DFT results

Measurements on unstrained TiO2 (anatase, I41/amd) find a hole mass of 0.8 m_e (298 K).
Q: What does DFT-r2SCAN give for titanium dioxide [Ama2] (using the GeO2 cell parameters)?
A: The orientationally averaged effective hole mass (harmonic average) is 2.479 mₑ and the median of the optical transition energies is 7.306 eV.

Task: estimate the DFT-r2SCAN result for S6SrW2 [C2/m].
Answer: mean atomic volume 24 Å3/atom

Task: estimate the MACE-MPA-0+D3(BJ) (machine-learned potential) result for Bi2CuLiO2S2 [P-4m2].
Answer: ΔHf -1.1 eV/atom

Q: What does r²SCAN+rVV10 give for IrPbTe4 [P2/m]?
A: The incompressibility is 58 GPa.

Task: estimate the DFT-PBEsol result for Ge2RuV5 [P-4m2].
Answer: electronic DOS in a window of about ±0.2 eV centered on the Fermi energy 0.546 states/eV per atom

Q: What does DFT-PBEsol give for GeSi3Te4Ti2Zr2 [Cc]?
A: The D_calc is 6.581 g cm⁻³, the average distance from each atom to its closest neighbor is 2.700 angstrom, the unit cell dimension a is 17.86 angstrom, the cell length b is 7.312 angstrom, the c-axis lattice parameter is 7.309 angstrom and the lattice angle β of the conventional cell is 90.03 deg.

Q: What does vdW-DF2 give for Co4RuSi5 [Cmmm]?
A: The electronic DOS in a window of about ±0.2 eV centered on the Fermi energy is 0.571 states/eV per atom, the spin polarization ratio near the Fermi energy is -13.08 % and the maximum local spin moment is 0.506 μB.

Q: What does DFT-HSE06 give for Br4CsF2RbV [I-4m2] (remark: doubtful)?
A: The CBM effective mass is 9.29 mₑ.

As measured, FeSn2 (I4/mcm) has a volume of 18.92 Å³/atom (295 K, diffraction).
Task: estimate the DFT-PBEsol result for iron distannide [Fddd].
Answer: mean atomic volume 18 Å3/atom

Q: What does DFT-HSE06 give for Na2Se4SnZn [Fmm2]?
A: The theoretical band-gap energy is 1.7 eV.

Task: estimate the DFT-HSE06 result for Be4CdS3Te2 [Imm2] (shear strain of +2.25% between the [001] and [100] directions).
Answer: theoretical minimum direct energy gap 2.101 eV, strain energy 1.522 meV atom⁻¹ and shear stress 1.121 GPa

Q: What does DFT (LDA) give for B2CrV [P-1]?
A: The electronic DOS in a window of about ±0.4 eV centered on the Fermi energy is 0.531 states/eV per atom.

Q: What does DFT-PBEsol give for Al2In3P3Sb2 [Imm2] (uniaxial strain ε = +1% along [100])?
A: The orientationally averaged effective hole mass (harmonic average) is 0.133 mₑ, the strain energy is 0.673 meV atom⁻¹ and the uniaxial stress (tension positive) is 0.815 GPa.

Q: What does DFT-r2SCAN give for Mn2NbV3 [P4/mmm]?
A: The wavenumber of the lowest-lying optical phonon at the Brillouin zone centre (negative if imaginary) is 118.3 cm^-1.

Task: estimate the GFN1-xTB (tight binding) result for Mo4SSe6Te [Cm] (remark: doubtful: it relaxed to a cell whose proportions differ from the given one's by over 8%).
Answer: mean atomic volume 20 Å3/atom

Task: estimate the DFT (LDA) result for palladium disulfide [Pnnm] (ε_biax = +2.4% in the (100) plane).
Answer: electronic DOS in a window of about ±0.2 eV centered on the Fermi energy 0.554 states/eV per atom

Task: estimate the DFT-r2SCAN result for Mg4SSeTe2 [P1].
Answer: mean atomic volume 29 Å3/atom

Task: estimate the SOGGA result for Pb4SSe3 [Cmmm].
Answer: ΔHf -0.5 eV/atom

Q: What does DFT-r2SCAN give for As2BiPd2Sb [P21]?
A: The electronic DOS in a window of about ±0.4 eV centered on the Fermi energy is 0.335 states/eV per atom.

Q: What does DFT-HSE06 give for Al4AsInP4 [I-4] (remark: doubtful)?
A: The CBM effective mass is 0.32 mₑ.

Task: estimate the SevenNet-l3i5+D3(BJ) (machine-learned potential) result for Ag4F2Te [I4/mmm].
Answer: mean atomic volume 24 Å3/atom

Task: estimate the HSE06+D3 result for At2HLa [R3m].
Answer: incompressibility 18 GPa

Q: What does DFT-PBEsol give for Ni3Pt5 [Cmmm] (spin-polarized, FM)?
A: The unit cell dimension a is 7.395 angstrom, the cell length b is 7.658 angstrom, the c-axis lattice parameter is 3.791 angstrom, the D_calc is 17.81 g cm⁻³ and the average distance from each atom to its closest neighbor is 2.615 angstrom.

Task: estimate the PET-OMat-S (machine-learned potential) result for Ta4Ni [I4/m].
Answer: arithmetic mean of the Voigt and Reuss shear moduli 42.62 GPa, modulus of elasticity (Hill average) 119.2 GPa, c11 235.3 GPa, c12 161.8 GPa, c13 177.6 GPa and c33 254.7 GPa